Simulation summary

Task: estimate the PBE+D3 result for Ga4TeSeS2 [P3m1].
Answer: E<sub>f</sub> -0.55 eV per atom

Q: What does r2SCAN+rVV10 give for Pd<sub>2</sub>Si [P6<sub>3</sub>/mmc] (using the Ni<sub>2</sub>Si cell parameters)?
A: The electronic density of states near the Fermi level (within about 0.2 eV) is 0.300 states/eV per atom.

Q: What does DFT-LDA give for a sheet of InSe?
A: The ionization energy is 6.20 eV.

Q: What does WC give for fcc Ni?
A: The magnetic moment is 0.65 μB/atom.
In the lab, it shows a saturation moment per atom of 0.606 μB (fcc, 0 K).

Task: estimate the WC result for Cd<sub>2</sub>Zn<sub>3</sub>S<sub>5</sub> [R3m] ((11-20) in-plane biaxial strain of -2%).
Answer: mean atomic volume 20.8 Å^3/atom

Task: estimate the DFT (PBEsol) result for Al<sub>4</sub>TeSeP<sub>2</sub> [Fmm2].
Answer: mean atomic volume 20.8 Å^3/atom

Task: estimate the rev-vdW-DF2 result for BN [Fmm2] (at 2 GPa).
Answer: mean atomic volume 8.5 Å^3/atom
In the lab, BN (F-43m) at ambient pressure shows a volume of 5.91 Å³/atom (diffraction).

Q: What does DFT (r2SCAN) give for Co<sub>2</sub>ZrWO<sub>8</sub> [Amm2] (remark: not the ground state)?
A: The theoretical bandgap energy is 1.02 eV.

Task: estimate the GW (G₀W₀@PBE) result for Al<sub>3</sub>PAsSb [P3m1] (+2% uniaxial deformation along [11-20]).
Answer: theoretical bandgap energy 0.96 eV

Task: estimate the HSE06@PBE result for a sheet of Zr<sub>2</sub>P<sub>2</sub>ClBr.
Answer: theoretical bandgap energy 0.56 eV

Task: estimate the PET-MAD-S 1.6 (machine-learned potential) result for RbCd<sub>2</sub>AsS [I-4m2].
Answer: mean atomic volume 31.8 Å^3/atom

Task: estimate the PBE+D3(BJ) result for Al<sub>2</sub>SeS [P3m1] (+1.6% biaxial (0001) strain at constant perpendicular cell length) (remark: without LO-TO splitting).
Answer: top zone-centre optical mode 469 cm-1

Q: What does vdW-DF-cx give for GeSi5N8 [Pm] (-1.2% biaxial strain in the (001) plane)?
A: The hole effective mass m<sub>h</sub>* harmonically averaged over directions is 1.080 m_0.

Q: What does DFT (PBEsol) give for Mo<sub>2</sub>CoNi<sub>2</sub> [I4mm]?
A: The E<sub>f</sub> is 0.07 eV per atom.

Task: estimate the DFT (PBE) result for a sheet of NbS2 (remark: without LO-TO splitting).
Answer: top zone-centre optical mode 376 cm-1

Q: What does DFT (PBEsol) give for V2S5 [I4/mmm]?
A: The electronic density of states near the Fermi level (within about 0.2 eV) is 0.650 states/eV per atom.

Q: What does PET-MAD-S 1.6 (machine-learned potential) give for Ti<sub>3</sub>InN<sub>4</sub> [Pm-3m]?
A: The E<sub>f</sub> is -1.26 eV per atom.

Task: estimate the DFT-LDA result for Mn<sub>2</sub>Fe<sub>3</sub>Ni<sub>3</sub> [Pmm2] (remark: doubtful: it includes the strain energy of another functional's geometry).
Answer: E<sub>f</sub> -0.01 eV per atom

Task: estimate the DFT (PBE) result for NiFe2C2 [Pnnm].
Answer: magnetic moment 0.64 μB/atom

Task: estimate the DFT (r2SCAN) result for Ni<sub>3</sub>B [Pnma] (+2.4% uniaxial deformation along [010]).
Answer: theoretical bandgap energy 0.00 eV
Measurements on unstrained Ni3B (Pnma) find a band gap of 0 eV (a metal, no gap).

Task: estimate the SevenNet-0 (machine-learned potential) result for La6HgInC2 [P4/mmm].
Answer: bulk modulus 59 GPa

Task: estimate the Stillinger-Weber (force field) result for Cd<sub>6</sub>S<sub>4</sub>SeTe [P3m1].
Answer: elastic modulus C<sub>44</sub> 31.72 GPa

Q: What does PET-OMAD-S (machine-learned potential) give for Au2AgSn [P-6m2] (+2% biaxial strain in the (0001) plane, other dimensions held)?
A: The ΔE vs. the undeformed cell is 8.815 meV/atom and the mean biaxial stress (tension positive) is 3.203 GPa.

Q: What does DFT (PBE) give for TiMoC [P3m1] ((10-10) in-plane biaxial strain of -2.4%)?
A: The c-axis length is 4.705 Å, the crystal density is 7.026 g/cc, the avg. NN distance r<sub>NN</sub> is 2.092 Å, the shortest center-to-vertex distance in the C coordination polyhedron is 2.087 Å, the distance from C to its farthest first-shell neighbor is 2.135 Å and the relative change in the (10-10) interplanar spacing is 1.994 %.